ZnCd3Te2Se2 in Pm, biaxially strained by -0.75% in the (001) plane by DFT-HSE06 -> calculated VBM–CBM gap 1.38 eV
niobium dioxide (NbO2) in I41/amd by SevenNet-0 (machine-learned potential) (remark: without LO-TO splitting) -> highest optical phonon frequency at Γ 391 cm^-1
GeSi2N4 in R3m by HSE06@PBE -> calculated VBM–CBM gap 3.72 eV
Ni3Rh5 in Cmm2 by DFT-PBE -> density ρ 11.03 g/cm3, average nearest-neighbor distance 2.586 Å, lattice parameter a 5.316 Å, lattice parameter b 7.439 Å, c-axis lattice parameter 5.258 Å, average nearest-neighbor distance at the 12-coordinate Rh site 2.644 Å
NiPdGe in P4/nmm, biaxially strained by -1.5% in the (001) plane by DFT-PBEsol -> out-of-plane strain ε_⊥ for the (001) orientation 1.409 %
body-centered cubic ruthenium metal by DFT-r2SCAN -> volume per atom 14.0 A^3/atom [measured: Ru (P63/mmc): volume = 13.57 Å³/atom (diffraction)]
GaInP2 in P3m1, [11-20], [1-100] shear strain component = +3% by DFT-PBE -> calculated VBM–CBM gap 0.62 eV [measured: GaInP2 (phase not stated): band gap = 1.83 eV (p-type)]
BaSrZr2O6 in P4/mmm by HSE06@PBE -> calculated VBM–CBM gap 5.10 eV
NaBaZrBiO6 in P4/nmm by DFT-PBE -> density ρ 6.192 g/cm3, average nearest-neighbor distance 2.256 Å, lattice parameter a 5.945 Å, c-axis lattice parameter 8.446 Å
Zr4C3N in Pm-3m by DFT-PBEsol -> density ρ 6.900 g/cm3, average nearest-neighbor distance 2.320 Å, lattice parameter a 4.639 Å, average nearest-neighbor distance at the 6-coordinate Zr site 2.320 Å
CuPt-type GaInAs2 by DFT (LDA) -> total-energy difference E − E_Cm 15.04 meV atom⁻¹
high quartz (silicon dioxide), +0.5% [11-20] uniaxial strain by PET-OMAD-S (machine-learned potential) -> E_strain 0.128 meV atom⁻¹, uniaxial stress σ (positive in tension) 0.599 GPa
Lu2MgO4 in I4/mmm, at a pressure of 1.5 GPa by HSE06@PBE -> calculated VBM–CBM gap 5.22 eV
4H-silicon carbide, [11-20], [1-100] shear strain component = +2.4% by DFT-PBEsol -> ε_s 10.6 [measured: unstrained SiC (4H, P63mc): static permittivity = 9.7 (300 K)]
CoInBa2O5 in Imma by PBE+U -> net magnetization 0.00 μB per atom
B2 AlPd, +1% (110) biaxial strain, out-of-plane dimension fixed by MACE-MPA-0 (machine-learned potential) -> softest optical mode frequency at q = 0 (negative if unstable) 188.1 cm^-1
Al2NP in R3m, biaxially strained by -3% in the (0001) plane by MACE-MPA-0 (machine-learned potential) (remark: without LO-TO splitting) -> highest optical phonon frequency at Γ 628 cm^-1
AlGa2PAs2 in C2 by HSE06@PBE -> calculated lowest direct band-gap energy E_dir 2.062 eV
SbNb2BiO10 in Pm by PET-OMAD-S (machine-learned potential) (remark: without LO-TO splitting) -> highest optical phonon frequency at Γ 833 cm^-1
YSi2TaO8 in I-4m2, [001], [110] shear strain component = +4.5% by DFT-PBEsol -> calculated lowest direct band-gap energy E_dir 3.615 eV
W3MoTe8 in Pm, +1% biaxial strain in the (001) plane by PBE+D3(BJ) -> lattice parameter a 6.340 Å, lattice parameter b 3.523 Å, c-axis lattice parameter 13.34 Å, density ρ 9.299 g/cm3, average nearest-neighbor distance 2.746 Å, shortest W nearest-neighbour distance 2.712 Å
HgBrI in P-4m2 by DFT (LDA) -> volume per atom 34.0 A^3/atom
CoMn in P-6m2, +1.5% [0001] uniaxial strain by TPSS -> average DOS within approximately ±0.2 eV of the Fermi level 1.342 states/eV per atom, average band velocity magnitude at E_F 3.146 10⁵ m/s
ZrTiSe2Te2 in P2/m by LAK -> average DOS within approximately ±0.2 eV of the Fermi level 0.228 states/eV per atom
ZnMgO2 in P-4m2 by DFT (LDA) (remark: without LO-TO splitting) -> highest optical phonon frequency at Γ 560 cm^-1
Co6MoTi in P-6m2, biaxially strained by +2.4% in the (0001) plane by EAM (force field) -> volume per atom 12.8 A^3/atom
HfCsBr3 in P63/mmc by SevenNet-l3i5 (machine-learned potential) (remark: without LO-TO splitting) -> highest optical phonon frequency at Γ 160 cm^-1
Hf3S5Se in P3m1 by optB88-vdW -> hole effective mass (harmonic mean over directions) 0.321 mₑ
In4TeSeS2, two-dimensional structure by DFT-r2SCAN -> calculated VBM–CBM gap 1.81 eV
WTaS2Se2 in P3m1, biaxially strained by -1.2% in the (0001) plane by r2SCAN+D3(BJ) -> lattice parameter a 3.270 Å, c-axis lattice parameter 12.67 Å, density ρ 8.306 g/cm3, average nearest-neighbor distance 2.469 Å, shortest W nearest-neighbour distance 2.418 Å, longest W–X distance (X = first-shell neighbor) 2.532 Å
PbZnEr in F-43m by LAK (remark: not the ground state) -> average DOS within approximately ±0.2 eV of the Fermi level 1.555 states/eV per atom, average band velocity magnitude at E_F 1.868 10⁵ m/s, spin polarization near the Fermi level -72.17 %, largest local spin magnetic moment μ_spin 2.635 Bohr magnetons
Al6CuIr in P-6m2 by DFT-PBEsol -> heat of formation -0.29 eV per atom